First-principles data

Calculations on KLi2(CO3)F [P6322, #182] with the Bethe-Salpeter equation (on r²SCAN's bands) yield a lowest singlet exciton binding energy from the Bethe–Salpeter equation of 3.457 eV, an offset of the lowest optically bright exciton above S1 of 1619 meV, a first bright exciton's total oscillator strength of 0.15 per nm³, a polarization-maximized oscillator strength of the lowest bright excitonic transition of 0.2 per nm³ and an E(S1) − E(T1) of 316.9 meV. With r²SCAN, we obtain for TaVC2 [R-3m] a width of the energy window where the principal components of Re ε differ in sign of 0.00 eV, a chroma √(a*² + b*²) of 5, a CIELAB L* of 73, an a* (redness/greenness) of 1, a b* color value (+ yellow, − blue) of 5 and a smallest principal plasma frequency ħω_p of 4.45 eV. In experiments on Cu3SbSe4 (I-42m), the volume is 22.59 Å³/atom (diffraction). Calculations on Cu3SbSe4 [I-42m] with r²SCAN+rVV10 yield a V/N of 22.3 Å^3/atom. Calculations on KSbO2 [Pbcm] with HSE06 yield a calculated bandgap of 3.67 eV. With the Bethe-Salpeter equation (on r²SCAN's bands), we obtain for CsSn2F5 [Fmm2] a lowest singlet exciton binding energy from the Bethe–Salpeter equation of 0.916 eV, an energy of the first bright exciton relative to the lowest singlet exciton of 0.000 meV, a first bright exciton's total oscillator strength of 2.75 per nm³, a polarization-maximized oscillator strength of the lowest bright excitonic transition of 8.3 per nm³ and an E(S1) − E(T1) of 1058.6 meV. Calculations on Ba2HOBr [Cmme] with at 0 K, the Pockels tensor yield a largest clamped electro-optic coefficient of 0.00 pm/V, a maximum clamped n³r/ε (ε along the applied field) of 0.00 pm/V and a maximum clamped electro-optic figure of merit n³r of 0.0 pm/V. With r²SCAN+rVV10, we obtain for Cu2ZnCl4 [I-42m, #121] a calculated Eg^dir of 1.70 eV. Calculations on Ti3O4F2 [P4/mmm, #123] (wavelength: 633, thickness: 10) with PBEsol, from the optical spectrum yield an intraband plasma energy ħω_p of 4.47 eV. With r²SCAN+rVV10, we obtain for Pb2BiAuTe2S3 [Pmmn] a formation energy from the elements of -0.44 eV per atom. With r²SCAN with the coupling to phonons, we obtain for ZrInH [P-6m2, #187] an electronic specific heat coefficient γ calculated with r2SCAN of 2.86 mJ/(mol K²). With PBE, we obtain for Rb3HfAsS2 [Cm, #8] a V/N of 34.3 Å^3/atom. With r²SCAN, we obtain for NaAgBr2 [P4/mmm, #123] an εs of 10.0. When NaMgBO3 (C2/c) is measured, the volume is 10.02 Å³/atom (295 K, diffraction). Calculations on NaMgBO3 [C2/c, #15] with r²SCAN yield a V/N of 9.9 Å^3/atom. Experimentally, CsBa2Nb3O10 (P4/mmm) has a volume of 15.40 Å³/atom (diffraction). With r²SCAN, we obtain for CsBa2Nb3O10 [P4/mmm, #123] a V/N of 15.6 Å^3/atom. Calculations on KZr3C2O2 [R-3m, #166] with r²SCAN yield a formation energy from the elements of -1.93 eV per atom. Measurements on BiCl3 (Pna21) find a density of 4.75 g/cm³ (given as specific gravity). Calculations on bismuth chloride [R-3, #148] with r²SCAN+D4 yield a density of 4.13 g/cm³ and a decomposition energy (negative if stable) of 9 meV/atom. With HSE06, we obtain for LiCdP [Pnma] a net magnetic moment μ of 0.00 μ_B/atom. With r²SCAN, we obtain for barium nitride hydride [R-3m, #166] a density of 5.01 g/cm³, a decomposition energy (negative if stable) of 13 meV/atom and a cohesive energy of 3.47 eV per atom. In experiments on KHoS2 (R-3m), the volume is 25.39 Å³/atom (303 K, diffraction). Calculations on KHoS2 [R-3m, #166] with r²SCAN+rVV10 yield a V/N of 25.1 Å^3/atom. Calculations on ThMgTl [P-62m, #189] with r²SCAN yield a net magnetic moment μ of 0.28 μ_B/atom. Calculations on CaTeBrF [P2221, #17] with r²SCAN+rVV10 yield a formation energy from the elements of -2.42 eV per atom. With optB86b-vdW, we obtain for Zr2HIBr5 [Cm, #8] a maximum local magnetic moment of 0.13 μ_B. Calculations on NaSnAs [P63mc, #186] with r²SCAN+rVV10 yield a formation energy from the elements of -0.37 eV per atom. Calculations on Sc2NF2 [P-3m1, #164] with r²SCAN+rVV10, for the best-conducting or the mean polarisation yield a ħω at interband Im ε = 1 (best-conducting or mean polarization) of 2.29 eV and a lowest plasmon resonance energy (max-conductivity or avg. polarization) of 2.17 eV. With PBEsol, we obtain for SrRuPdAs2 [I-4m2, #119] a formation energy from the elements of -0.65 eV per atom. When MgF2 (rutile, P42/mnm) is measured, the highest zone-centre phonon is 511.2 cm⁻¹ (single crystal, 300 K, Raman spectroscopy). With r²SCAN+rVV10, we obtain for magnesium fluoride [I41/amd, #141] (remark: without LO-TO splitting) a highest phonon wavenumber at q = 0 (without LO–TO splitting) of 541 cm-1. With r²SCAN, we obtain for RbSrCl3 [Pnma, #62] a high-frequency relative permittivity of 2.46. With r²SCAN+rVV10, averaged at 300 K, we obtain for In3I2Cl [C2/m, #12] an average hole effective mass of 0.32 m₀. Measurements on CdP2 (Pna21) find a volume of 23.07 Å³/atom (diffraction). Calculations on cadmium diphosphide [Pna21, #33] with r²SCAN yield a V/N of 23.4 Å^3/atom. With r²SCAN+rVV10, averaged at 300 K, we obtain for BaZr2SnO6 [R3m] an average hole effective mass of 1.26 m₀. With HSE06, we obtain for Sr(PF6)F [P21/c, #14] a calculated Eg^dir of 9.14 eV. With r²SCAN, we obtain for WMnB2 [Amm2] a net magnetic moment μ of 0.00 μ_B/atom.